Calculated properties

r2SCAN+D4 gives O (space group P42/mnm) a magnetic moment of 1.00 μB per atom.
DFT-r2SCAN predicts that Co4PtPd2Ni3 (space group P4mm) (remark: doubtful: the result may have an error that comes from the set-up or the analysis) has a shear modulus (Hill average) of 55.13 GPa and a Young's modulus (Hill average) of 152.1 GPa.
DFT-PBEsol gives Ag₂CoSnS₄ (space group I4̄) (under biaxial strain of -1% in the (001) plane) a volume of 21.3 Å³ per atom.
HSE06+D3(BJ) gives NbSn2SSe5 (space group P3m1) (at 6 GPa) a density of states within about 0.2 eV of the Fermi level of 0.188 states/eV per atom.
DFT-r2SCAN gives Mg₃CdZn₂Se₆ (space group Cm) (at the lattice parameters of Mg₃CdZn₂S₆) a hole mass (harmonic mean over directions) of 0.562 m_e.
DFT-PBEsol predicts that YbMn2Sn2 (space group I4/mmm) (remark: not the ground state; without LO-TO splitting) has a highest zone-center phonon of 249 cm⁻¹.
M06-SX predicts that Ba₄SnF₁₀ (space group I4/m) has a theoretical smallest direct gap of 6.424 eV.
DFT-PBEsol gives CrPt₆P (space group P4/mmm) a magnetic moment of 0.48 μB per atom.
HSE06+D3 gives ZrPt₂S₆ (space group C2/m) (uniaxial strain ε = -0.5% along [010]) a volume of 20.3 Å³ per atom.
SevenNet-0 (machine-learned potential) gives Ir₄Ru₅Ni (space group P4/mmm) a formation energy of -0.02 eV per atom.
rVV10 predicts that Pt₅PbP (space group P4/mmm) has a density of states within about 0.2 eV of the Fermi level of 0.351 states/eV per atom.
SevenNet-l3i5 (machine-learned potential) predicts that Rh₃Pt₂ (space group R3̄m) has a formation energy of 0.01 eV per atom.
DFT-r2SCAN predicts that Nb₈Sn₃AuC₄ (space group Imm2) (at a pressure of 1.5 GPa) has a density of states within about 0.4 eV of the Fermi level of 0.481 states/eV per atom.
GLLB-SC gives Mg2CdZnSe4 (space group I-42m) a theoretical band gap of 3.11 eV.
DFT-PBEsol predicts that Y₂V₂O₇ (space group Fd3̄m) has a volume of 11.2 Å³ per atom.
DFT-r2SCAN gives Cd₃Zn₅Se₄Te₄ (space group R3m) (uniaxial strain ε = -2.25% along [0001]) a volume of 27.7 Å³ per atom.
DFT-r2SCAN predicts that USb2O6 (space group P-3m1) has a density of 8.063 g/cm³, a mean distance to the nearest neighbour of 2.125 Å, a lattice constant a of 3.855 Å, a lattice constant c of 9.243 Å and a mean distance from the Sb site to its 7 nearest neighbours of 2.381 Å.
DFT-PBEsol gives Na4HgP2 (space group R-3m) (-1.5% uniaxial strain along [0001]) a volume of 25.6 Å³ per atom. As measured, unstrained Na4HgP2 (R-3m) has a volume of 26.32 Å³/atom (diffraction).
PET-OMAD-S (machine-learned potential) gives B11 TiAu (space group P4/nmm) (-1.5% biaxial strain in the (110) plane) a volume of 16.1 Å³ per atom. In the lab, unstrained TiAu (Pm-3m) shows a volume of 17.23 Å³/atom (diffraction).
DFT-r2SCAN predicts that AuCu₃ (space group P4/nmm) has a density of states within about 0.2 eV of the Fermi level of 0.295 states/eV per atom.
DFT-r2SCAN gives NaYIn₂Br₆ (space group R3) an elastic constant C33 of 16.35 GPa, an elastic constant C44 of 7.19 GPa, a Poisson's ratio (Hill average) of 0.351, a longitudinal speed of sound in a polycrystal of 2.394 km/s, a transverse speed of sound in a polycrystal of 1.148 km/s and an elastic Debye temperature of 118.1 K.
OFR2 predicts that ordered Sn₀.₅Ge₀.₅O₂ (space group I4̄m2) has a volume of 12.1 Å³ per atom.
HSEsol predicts that Ni₅Cu₂ (space group Immm) has a theoretical band gap of 0.00 eV.
DFT-r2SCAN gives PtCo₃Al₄ (space group P4/mmm) (uniaxial strain ε = +0.75% along [110]) a volume of 12.1 Å³ per atom.
WC gives TiV₅Mo₂ (space group I4/mmm) a density of states within about 0.2 eV of the Fermi level of 1.588 states/eV per atom.
DFT-PBEsol gives MgCd2ZnTe4 (space group R3m) (R3m order with 20% unlike pairs) a formation energy of -0.48 eV per atom.
v2-sregTM gives Ba₃SrNi₂Sb₂O₁₂ (space group P4̄m2) (at the lattice parameters of Ba₃SrNi₂Bi₂O₁₂) a density of states within about 0.4 eV of the Fermi level of 0.555 states/eV per atom, a spin polarisation near the Fermi level of 17.65 % and a largest spin moment on one atom of 1.133 μB.
SevenNet-l3i5 (machine-learned potential) gives AuCuFe₂O₄ (space group P6̄m2) a volume of 12.3 Å³ per atom.
MACE-MPA-0 (machine-learned potential) predicts that TiAlN₂ (space group Pmma) has a volume of 10.6 Å³ per atom.
mBJ predicts that Sr₂ZrO₂Te₂ (space group I4/mmm) has an electron effective mass of 0.61 electron masses.
DFT-r2SCAN gives HfTiSiGe (space group P2₁/m) a volume of 16.4 Å³ per atom.
DFT-PBEsol gives SrCu₂SiS₄ (space group P4̄2c) (at a pressure of 4.5 GPa) a volume of 19.5 Å³ per atom.